DFT results

MnFe$_{2}$Ni$_{3}$ (space group No. 12) / GGA-PBE (remark: doubtful: it includes the strain energy of another functional's geometry) / enthalpy of formation: -0.01 eV per atom
NbInS2 (space group P-6m2) / r²SCAN (remark: doubtful: it includes the strain energy of another functional's geometry) / enthalpy of formation: -1.07 eV per atom
AgRu$_{3}$ (space group No. 221) / GGA-PBEsol / enthalpy of formation: 0.62 eV per atom
Zn6S5Se (space group P3m1) / PBE+D3(BJ) / enthalpy of formation: -0.83 eV per atom
KLaHfSnO$_{6}$ (space group No. 216) / GGA-PBEsol / enthalpy of formation: -2.68 eV per atom
InGa$_{4}$As$_{5}$ (space group No. 160) / r²SCAN (remark: doubtful: it includes the strain energy of another functional's geometry) / enthalpy of formation: -0.42 eV per atom
C15 ZrCo2 (space group Fd-3m) / GGA-PBEsol / enthalpy of formation: -0.37 eV per atom; vs experiment: formation enthalpy = -107 kJ/mol (298 K, direct synthesis calorimetry)
LiCaBi (space group No. 216) / GGA-PBEsol / enthalpy of formation: -0.73 eV per atom
PbSb$_{2}$Te$_{4}$ (space group No. 119) / TPSS (remark: doubtful: it includes the strain energy of another functional's geometry) / enthalpy of formation: -0.08 eV per atom
VFe$_{5}$Co$_{4}$ (space group No. 123) / PET-OMat-S (machine-learned potential) / enthalpy of formation: -0.06 eV per atom
antiperovskite La$_{3}$InN (space group No. 221) / GGA-PBE / enthalpy of formation: -0.88 eV per atom
alphaII-VPO$_{5}$ / GGA-PBEsol / enthalpy of formation: -2.33 eV per atom; vs experiment: VPO5 (phase not stated): formation enthalpy = -1658.5 kJ/mol (298 K)
NiCu$_{5}$ (space group No. 123) / GGA-PBE / enthalpy of formation: 0.01 eV per atom
HfTiSSe3 (space group P3m1) / LAK (remark: doubtful: it includes the strain energy of another functional's geometry) / enthalpy of formation: -1.38 eV per atom
Li$_{3}$Mn$_{2}$Zn$_{3}$ (space group No. 99) / LDA (remark: doubtful: it includes the strain energy of another functional's geometry) / enthalpy of formation: 0.29 eV per atom
AgInFe$_{4}$O$_{8}$ (space group No. 216) / GGA-PBEsol (remark: not the ground state) / enthalpy of formation: -1.07 eV per atom